Benchmark for Cs3Gd(PO4)2 (P21)

### Volume
| source | value | notes |
|---|---|---|
| expt. | 19.30 Å³/atom | 296 K, diffraction |
| DFT (r2SCAN) | 19.49 Å³/atom | calculated |